Calculated properties

We ran PET-OMat-S (machine-learned potential) on alpha-WB and found that its bulk modulus is 335 GPa. Measurements on it find a bulk modulus of 381 GPa (powder, radial X-ray diffraction in a diamond anvil cell to 36 GPa).
We ran MACE-MPA-0 (machine-learned potential) on Pt₄Fe₄Ga [I4/mmm, No. 139] and found that its bulk modulus is 204 GPa.
We ran PBEsol on La₂RhIn₄Pb₂ [I4/mmm, No. 139] (in the La₂RhIn₄Ge₂ lattice) and found that its bulk modulus is 108 GPa.
We ran HSE06 on Al₂SSeTe [Cm, No. 8] (in the Ga₂SSeTe lattice) and found that its bulk modulus is 28 GPa.
When Cr₃BP [Cmcm, No. 63] is calculated with SevenNet-0 (machine-learned potential) (remark: doubtful: it relaxed to a cell whose proportions differ from the given one's by over 8%), the bulk modulus is 208 GPa.
When VPd₃ [P6₃/mmc, No. 194] is calculated with MEAM (force field), the bulk modulus is 220 GPa. When VPd3 (I4/mmm) is measured, the bulk modulus is 180.3 GPa (ultrasonic sound velocities at 10 MHz).
When FeCoNi₃ [Imm2, No. 44] is calculated with EAM (force field), the bulk modulus is 165 GPa.
When Li₃TaNb₂Co₃Al₃ [Cc, No. 9] is calculated with SevenNet-0 (machine-learned potential), the bulk modulus is 138 GPa.
When Mg₂ZrCu [I4/mmm, No. 139] is calculated with EAM (force field), the bulk modulus is 82 GPa.
We ran vdW-DF on ZnTiH6 [Fm-3m] (remark: doubtful: the cell is unstable against strain in DFT) and found that its bulk modulus is 42 GPa.
When Hg2SiSe4 [I-42m] is calculated with PBEsol, the bulk modulus is 30 GPa.
When Co₃RhNi₂ [P3m1, No. 156] is calculated with MACE-MPA-0 (machine-learned potential), the bulk modulus is 205 GPa.
We ran SevenNet-0 (machine-learned potential) on CaLaBiZrO6 [R3] and found that its bulk modulus is 81 GPa.
When Pd₃Au₂AgPb₂ [Amm2, No. 38] is calculated with PET-OMat-S (machine-learned potential), the bulk modulus is 89 GPa.
When Rh₂Ga₂Sn [P3̄m1, No. 164] is calculated with PET-OMAD-S (machine-learned potential), the bulk modulus is 138 GPa.
When CaZnSi [P6̄m2, No. 187] is calculated with MACE-MPA-0 (machine-learned potential), the bulk modulus is 54 GPa.
When MgHg2ZnTe4 [R3m] is calculated with PBEsol, the bulk modulus is 42 GPa.
We ran MACE-MPA-0 (machine-learned potential) on NbPt₂Al₅ [I4/mmm, No. 139] and found that its bulk modulus is 141 GPa.
When Lu9Al3SO2 [P-3m1] is calculated with HSE06, the bulk modulus is 84 GPa.
We ran PBEsol on SrLi₆Zn₄ [P6̄m2, No. 187] and found that its bulk modulus is 28 GPa.
We ran PET-MAD-S 1.6+D3(BJ) (machine-learned potential) on C₈H₆Br₂N₂ [Pca2₁, No. 29] and found that its bulk modulus is 9 GPa.
We ran r2SCAN on Ni5Sn2 [P4/mmm] (on the lattice of Pt5Sn2) and found that its bulk modulus is 28 GPa.
When SbCr₂AlO₆ [R3, No. 146] is calculated with MACE-MPA-0+D3(BJ) (machine-learned potential), the bulk modulus is 182 GPa.
We ran MACE-MPA-0 (machine-learned potential) on Ni₂RhAl₃ [P3m1, No. 156] and found that its bulk modulus is 137 GPa.